Calculated properties

Formula & Space group & Method & Result & measured \\
\hline
cubic perovskite RbCdF$_{3}$ & - & r2SCAN & volumetric mass density 4.92 g cm⁻³; E$_{hull}$ (compound itself excluded from the hull) -13 meV per atom; atomization energy per atom 3.60 eV per atom & density 4.971 g/cm³ (perovskite (cubic), 298 K, X-ray) \\
Be$_{2}$AlB$_{2}$ & R$\bar{3}$m & r2SCAN & enthalpy of formation 0.10 eV per atom & - \\
ScRe$_{3}$OsSi$_{2}$ & Amm2 & r2SCAN & volume per atom 15.4 Å^3/atom & - \\
BaTiS3 & C2221 & r²SCAN+rVV10 & volumetric mass density 4.10 g cm⁻³; atomization energy per atom 5.24 eV per atom & - \\
CrNiAs & Pnma & PBE & net magnetic moment μ 1.00 μB/atom & CrNiAs (P-62m): saturation moment per atom 0.3713 μB (powder, 4.2 K, SQUID magnetometry) \\
As$_{4}$O$_{9}$F$_{2}$ & I4/m & r²SCAN+D4 & enthalpy of formation -1.40 eV per atom & - \\
BaBe(BF$_{4}$)F$_{3}$ & P2$_{1}$ & r2SCAN & volume per atom 13.0 Å^3/atom & - \\
Cs$_{2}$FeCrCl$_{6}$ & C2/m & r²SCAN+U & volume per atom 28.5 Å^3/atom & - \\
LiSbS2 & C2/c & HSE06 & calculated direct band gap 0.33 eV & - \\
monoclinic YO(OH) & - & HSE06 & calculated direct band gap 5.87 eV & - \\
Cs$_{2}$K$_{3}$AgAs$_{2}$ & R$\bar{3}$m & r²SCAN+rVV10 & net magnetic moment μ 0.00 μB/atom & - \\
defect chalcopyrite MnGa$_{2}$Se$_{4}$ & - & r2SCAN & volumetric mass density 4.81 g cm⁻³; E$_{hull}$ (compound itself excluded from the hull) -16 meV per atom; atomization energy per atom 3.51 eV per atom & - \\
Rb$_{3}$Mo$_{2}$I$_{3}$Br$_{6}$ & Cm & r²SCAN+rVV10 & net magnetic moment μ 0.00 μB/atom & - \\
Ba$_{2}$S$_{3}$ & I4$_{1}$md & HSE06 & calculated direct band gap 2.61 eV & - \\
Na$_{3}$BiO$_{4}$ & Pmn2$_{1}$ & r2SCAN & net magnetic moment μ 0.00 μB/atom & - \\
3C-SiC & - & r2SCAN & net magnetic moment μ 0.00 μB/atom & - \\
ThUCd6 & P-6m2 & PBE & volumetric mass density 9.51 g cm⁻³; E$_{hull}$ (compound itself excluded from the hull) 149 meV per atom; atomization energy per atom 2.08 eV per atom; D(E$_{F}$) 0.96 per eV per atom & - \\
Cu2TcOCl4 & P4/m & r²SCAN+rVV10 & enthalpy of formation -0.82 eV per atom & - \\
Lu$_{2}$CuPS$_{2}$ & R3m & r2SCAN & enthalpy of formation -1.63 eV per atom & - \\
CaRu$_{2}$O$_{6}$ & P$\bar{3}$1m & r2SCAN & volumetric mass density 4.93 g cm⁻³; E$_{hull}$ (compound itself excluded from the hull) -45 meV per atom; atomization energy per atom 5.18 eV per atom & - \\
K$_{3}$Ag$_{3}$Bi$_{2}$ & R$\bar{3}$m & r2SCAN & volume per atom 32.1 Å^3/atom & - \\
CsBiIn$_{2}$O$_{6}$ & P6$_{3}$/m & r2SCAN & volumetric mass density 5.52 g cm⁻³; E$_{hull}$ (compound itself excluded from the hull) 17 meV per atom; atomization energy per atom 4.01 eV per atom & - \\
elpasolite K$_{2}$NaInF$_{6}$ & - & an optimally tuned hybrid with spin-orbit coupling & calculated bandgap energy 10.93 eV & - \\
FeO2H & R-3m & r2SCAN & enthalpy of formation -1.35 eV per atom & FeO2H (goethite, Pnma): formation enthalpy -562.6 kJ/mol (298.15 K) \\